[PET-OMAD-S (machine-learned potential)] PtPdTe2Se2 (Pm): isotropic shear modulus μ (Hill approximation) = 25.03 GPa, modulus of elasticity (Hill average) = 67.23 GPa
[DFT-LDA] carobbiite (potassium fluoride): isotropic shear modulus μ (Hill approximation) = 21.34 GPa, modulus of elasticity (Hill average) = 55.37 GPa, elastic stiffness constant C11 = 100.4 GPa, elastic stiffness constant C12 = 18.09 GPa, elastic stiffness constant C44 = 13.30 GPa; vs experimental value: shear modulus 16.41 GPa (rock salt, 300 K, Hill average of single-crystal constants, ultrasonic pulse), Young's modulus 42.58 GPa (NaCl structure, polycrystal, 298 K, Voigt-Reuss-Hill average of single-crystal constants, from single-crystal elastic constants), C11 65.6 GPa (NaCl type, single crystal, 298 K), C12 14.6 GPa (NaCl type, single crystal, 298 K), C44 12.3 GPa (at room temperature, on a single crystal)
[MACE-MPA-0 (machine-learned potential)] Ti3PdSi4 (Pm): isotropic shear modulus μ (Hill approximation) = 46.42 GPa, modulus of elasticity (Hill average) = 123.7 GPa
[GFN1-xTB (tight binding)] Al4SbAs3 (P-43m): isotropic shear modulus μ (Hill approximation) = 13.57 GPa, modulus of elasticity (Hill average) = 38.17 GPa, elastic stiffness constant C11 = 88.59 GPa, elastic stiffness constant C12 = 57.76 GPa, elastic stiffness constant C44 = 12.46 GPa
[DFT (PBE)] cubic NbTaNa2O6 (Fm-3m): isotropic shear modulus μ (Hill approximation) = 107.6 GPa, modulus of elasticity (Hill average) = 271.1 GPa, elastic stiffness constant C11 = 420.6 GPa, elastic stiffness constant C12 = 71.93 GPa, elastic stiffness constant C44 = 77.09 GPa
[PET-OMat-S (machine-learned potential)] IrCo2Ag (P3m1): isotropic shear modulus μ (Hill approximation) = 70.52 GPa, modulus of elasticity (Hill average) = 186.7 GPa, elastic stiffness constant C11 = 328.4 GPa, elastic stiffness constant C12 = 144.0 GPa, elastic stiffness constant C13 = 98.06 GPa, elastic stiffness constant C33 = 272.0 GPa
[GFN1-xTB (tight binding)] monoclinic AlIn7N8 (Pm): isotropic shear modulus μ (Hill approximation) = 30.21 GPa, modulus of elasticity (Hill average) = 80.35 GPa, isotropic Poisson ratio (VRH) = 0.330, theoretical Vickers hardness (H_v, empirical model) = 4.561 GPa, longitudinal sound speed in the polycrystalline material = 4.510 km s⁻¹, speed of sound (shear waves, polycrystal) = 2.272 km s⁻¹
[DFT (PBEsol)] tetragonal Ga2PSb (P-4m2), in the In2PSb lattice (remark: doubtful): isotropic shear modulus μ (Hill approximation) = 26.07 GPa, modulus of elasticity (Hill average) = 53.92 GPa, elastic stiffness constant C11 = 55.15 GPa, elastic stiffness constant C12 = -0.89 GPa, elastic stiffness constant C13 = 3.00 GPa, elastic stiffness constant C33 = 53.18 GPa